rock-salt HfC (Fm-3m)
functional: PBE
lattice parameter a: 4.657 Å
calculated density: 12.53 g cm⁻³
mean nearest-neighbor separation: 2.329 Å
measured: a = 4.641 Å, density = 12.67 g/cm³ (NaCl type, X-ray density)

MgHgCl2Br2 (Cm)
functional: PET-OMat-S+D3(BJ) (machine-learned potential)
lowest optical phonon frequency at Γ (imaginary shown as negative): 48.66 cm⁻¹

hexagonal ordered W0.5Mo0.5S2 (P-6m2), +0.75% biaxial strain in the (0001) plane
functional: GFN1-xTB (tight binding)
remark: doubtful: it relaxed to a cell whose proportions differ from the given one's by over 8%; without LO-TO splitting
maximum zone-center phonon frequency (no LO-TO splitting): 440 cm⁻¹

Cr2Mn2Sb2O9 (P-3c1)
functional: PBE+U
largest single-site spin moment (m_max): 4.590 Bohr magnetons

rock-salt ZrC (Fm-3m), at 20 GPa
functional: PBE
electronic density of states near the Fermi level (within about 0.2 eV): 0.145 states/eV per atom

rutile GeO2 (P42/mnm)
functional: PBE0
calculated electronic band gap: 4.66 eV
measured: band gap = 4.68 eV (rutile, 10 K, optical absorption)

PtH4 (I41md), +1% biaxial strain in the (001) plane
functional: PET-OMAD-S (machine-learned potential)
strain energy: 0.285 meV per atom
mean biaxial stress (tension positive): 0.608 GPa

orthorhombic AlO6Pb2Ta (Amm2)
functional: HSE06
calculated smallest direct gap: 2.712 eV